compound; symmetry; case; method; remark; result; experiment
monoclinic ordered In0.25Ga0.25Al0.5Sb; No. 8; -; LAK; -; calculated electronic band gap 1.02 eV; -
Ru3RhAl4; Im-3m; neutral Al-on-Rh antisite, 32-atom cell, from the pure elements; DFT (PBEsol); doubtful; E_form 1.13 eV; -
LiCo6P4; P-6m2; -; PET-OMat-S (machine-learned potential); -; V/N 11.2 Å3/atom; -
orthorhombic TiTaSi4; No. 22; (110) surface plane, 4.1 Å thick film; DFT-LDA; -; work function Φ 4.39 eV; -
rhombohedral B6As; No. 166; -; DFT (PBEsol); -; "lattice constant a 6.133 Å; unit-cell edge length c 11.85 Å"; a = 6.135, c = 11.894 Å (rhombohedral, alpha-boron related, hexagonal setting, powder X-ray diffraction)
ZrTaSnS6; Cm; sheet, 2 layers; DFT-LDA; -; density of states within about 0.2 eV of the Fermi energy 0.244 states/eV per atom; -
cubic SnTe2; No. 205; (001) surface plane, 7.5 Å thick film; r2SCAN meta-GGA; -; calculated lowest direct band-gap energy E_dir 0.859 eV; -
tetragonal HfNi2GaAs; No. 107; -; MACE-MPA-0 (machine-learned potential); -; "G_VRH 39.58 GPa; E_VRH 109.2 GPa; elastic constant C11 173.3 GPa; elastic constant C12 134.5 GPa; elastic constant C13 135.5 GPa; elastic constant C33 214.8 GPa"; -
orthorhombic FeCoNi; No. 44; neutral iron vacancy defect, supercell of 27 atoms; r2SCAN meta-GGA; -; "density of states within about 0.4 eV of the Fermi energy 0.816 states/eV per atom; DOS spin polarization near EF -66.23 %; highest spin moment of any atom 2.891 μB"; -
SnSSe; C2/m; sheet, 1 layer; HSE06 hybrid DFT; -; VBM depth below vacuum 6.67 eV; -
cubic Cs2AgGaF6; No. 225; (110) surface plane, 12.7 Å thick film; PBE+D3; -; calculated electronic band gap 2.71 eV; -
monoclinic ordered Sc0.75Al0.125In0.125N; No. 8; -; DFT (PBE); -; calculated electronic band gap 0.52 eV; -
monoclinic Hf2TiN3; No. 12; substitutional carbon on the nitrogen site (site 2 of 2), 1 out of 15; DFT (PBEsol); -; substitution energy 1.65 eV; -
Hf2Te3S3; -; Se substituting for Te (site 3 of 3) in a sheet, under +1% of biaxial strain in its plane, 1 in 12; DFT (PBEsol); -; work function Φ 4.77 eV; -
trigonal AuCuSn2; No. 156; substitutional zinc on the copper site (site 3 of 3), 1 out of 9; r2SCAN meta-GGA; doubtful; density of states within about 0.4 eV of the Fermi energy 0.296 states/eV per atom; -
GaSe; P-6m2; sheet, 1 layer; rev-vdW-DF2; -; E_vac − E_CBM 4.07 eV; GaSe (phase not stated): electron affinity 3.35 eV
InGaSe2; Cm; sheet, 3 layers; PET-OMat-S+D3(BJ) (machine-learned potential); -; cleavage energy Ecl 0.32 J/m²; -
cubic ordered Si0.375Ge0.625; No. 215; -; r2SCAN meta-GGA; -; "G_VRH 61.64 GPa; E_VRH 148.2 GPa; enthalpy of mixing ΔH_mix with respect to pure Fd-3m silicon and Fd-3m germanium 18.34 meV per atom; Poisson's ratio (Voigt–Reuss–Hill average) 0.203; Vickers hardness (empirical model) 9.308 GPa; longitudinal wave velocity of the polycrystalline aggregate 6.222 km/s"; -
rhombohedral Rh2O3; No. 167; (0001) surface plane, 4.7 Å thick film; revPBE; -; work function Φ 4.96 eV; -
monoclinic ordered Ge0.5Si0.5O2; No. 4; substitutional boron on the silicon site, 1 out of 4; SCAN; -; "net spin magnetic moment per cell 1 μB; highest spin moment of any atom 0.309 μB"; -
Ni2TlS2; I4/mmm; neutral Tl vacancy, 25-atom cell; DFT (PBEsol); -; density of states within about 0.4 eV of the Fermi energy 0.980 states/eV per atom; -
cubic Ba2ZrSnO6; No. 225; neutral tin vacancy defect, supercell of 40 atoms; r2SCAN meta-GGA; doubtful: the moment doesn't fit the electron count, so bands are partly filled on this k-mesh; "net spin magnetic moment per cell 3.333 μB; highest spin moment of any atom 0.479 μB"; -
trigonal ordered In0.5Ga0.5N; No. 156; (11-20) surface plane, 10.1 Å thick film; r2SCAN+rVV10; -; E_vac − E_CBM 4.57 eV; -
monoclinic Bi3SbTe6; No. 6; ultrathin sheet, 3-layer slab; DFT-LDA; doubtful; VBM depth below vacuum 5.12 eV; -